Calculated properties

Compound & Space group & Case & Method & Result & experiment \\
\hline
topaz-OH (Al$_{2}$SiO$_{4}$(OH)$_{2}$) & No. 62 & - & r²SCAN+D4 & formation energy -2.65 eV per atom & - \\
hcp elemental erbium & - & - & r²SCAN+D3 & volume per atom 30.5 Å³/atom & volume = 30.50 Å³/atom (43 K, diffraction) \\
zinc-blende CuCl & F-43m & - & revPBE & C33 48.7 GPa; C44 16.6 GPa; C66 16.6 GPa & C44 = 15.7 GPa (cubic ZnS structure) \\
monoclinic gallium sesquioxide & - & geometry optimized with r2SCAN & mTASK & calculated energy band gap 4.17 eV & band gap = 4.8 eV (β, 298 K) \\
NaGe$_{3}$P$_{3}$ & No. 26 & - & PBE & formation energy -0.19 eV per atom & - \\
Co3Al2Si3O12 & Ia-3d & - & vdW-DF2 & volume per atom 10.1 Å³/atom & volume = 9.41 Å³/atom (diffraction) \\
L12 NbRh$_{3}$ & - & - & r²SCANh & bulk modulus B 286 GPa & - \\
magnesium aluminium oxide spinel & No. 227 & - & PBEsol, Reuss's bound at 300 K, on the crystal relaxed again in that & bulk modulus B 182 GPa & bulk modulus = 197.9 GPa (spinel, 298 K, adiabatic) \\
orthorhombic zinc silicon nitride & No. 33 & - & PBE+D3 & calculated lowest direct bandgap 3.63 eV & - \\
monoclinic caesium dihydrogen phosphate & No. 11 & - & vdW-DF2 & v$_{L}$ 3.43 km s⁻¹; transverse sound velocity v$_{t}$ 1.79 km s⁻¹; Debye temperature T$_{D}$ 232 K & - \\
Li$_{2}$In$_{2}$GeS$_{6}$ & No. 9 & - & HSE06 & cell length a 12.318 Å; b 7.190 Å; c 12.253 Å; angle β between lattice vectors a and c 109.94 degrees & a = 12.165, b = 7.084, c = 12.131 Å (single crystal, 296 K, single-crystal diffraction, on the paper's own axes) \\
Ag2MoO4 & Fd-3m & on the r2SCAN structure & TASK & calculated lowest direct bandgap 3.26 eV & optical gap = 3.38 eV (the highest of five samples, the lowest being 3.30 eV, at an unstated temperature, by diffuse reflectance, on a powder) \\